Computed values

BrI<sub>3</sub>Mg<sub>4</sub>Te<sub>2</sub> (Cm)
functional: r²SCAN+D3(BJ)-ATM
formation energy: -1.33 eV/atom

post-perovskite Mn2O3 (Cmcm)
functional: PET-OMat-S (machine-learned potential)
volume: 10.0 Å³/atom
experimental value: Mn2O3 (Ia-3): volume 10.44 Å³/atom (diffraction)

rhombohedral arsenic, uniaxial strain ε = +1% along [1-100]
functional: vdW-DF3-opt2
remark: without LO-TO splitting
highest zone-center phonon: 240 cm-1
experimental value: unstrained As (R-3m): highest zone-centre phonon 257 cm⁻¹ (A1g mode, crystalline As, Raman spectroscopy)

LiIn3Sb2Te2 (P-4m2)
functional: DFT-PBEsol
elastic constant C33: 39.04 GPa
elastic constant C44: 16.36 GPa
Poisson's ratio (Hill average): 0.306
longitudinal speed of sound in a polycrystal: 3.137 km/s
transverse speed of sound in a polycrystal: 1.659 km/s
elastic Debye temperature: 171.3 K